compound  symmetry  experimental value  theory  remark  E_form [eV per atom]
La2Mn2N3Cl3  P-6m2  -  r²SCAN  doubtful: it includes the strain energy of another functional's geometry  -1.2
Co3NiSi8  Pmmm  -  GGA-PBEsol  -  -0.6
Sn2AlBiO6  Fm-3m  -  GGA-PBE  doubtful: it includes the strain energy of another functional's geometry  -1.2
cubic SrSnO3  -  -  GGA-PBEsol  -  -2.3
Ni3O2F4  Pmn2_1  -  RPBE  not the ground state; doubtful: it includes the strain energy of another functional's geometry  -1.3
CuSe  P4/nmm  CuSe (P63/mmc): formation enthalpy = -39.6 kJ/mol (at 298 K, by calorimetry)  LDA  doubtful: it includes the strain energy of another functional's geometry  -0.1
Ta2NbCN2  Pm  -  r²SCAN  -  -1.0
Sr2BiVO6  I4/m  -  GGA-PBE  -  -2.2
ZnHfO3  R3c  -  GGA-PBEsol  -  -2.7
In2SeS  R3m  -  PET-OMAD-S+D3(BJ) (machine-learned potential)  -  -0.5
cubic perovskite PbTiO3  -  PbTiO3 (P4mm): formation enthalpy = -1191 kJ/mol (single crystal, 298 K, Knudsen effusion mass spectrometry with DSC heat capacities)  WC  -  -2.4
YCuAs2  P4/nmm  -  GGA-PBE  -  -0.8
TiVO3  R3c  -  LAK  doubtful: it includes the strain energy of another functional's geometry  -3.1
Co2Ag  P4/mmm  -  WC  doubtful: it includes the strain energy of another functional's geometry  1.3
Sr3Si2Sb4  C2/c  -  SevenNet-l3i5 (machine-learned potential)  -  -0.6
Mn4CAs2  P-62m  -  GGA-PBE  -  -0.1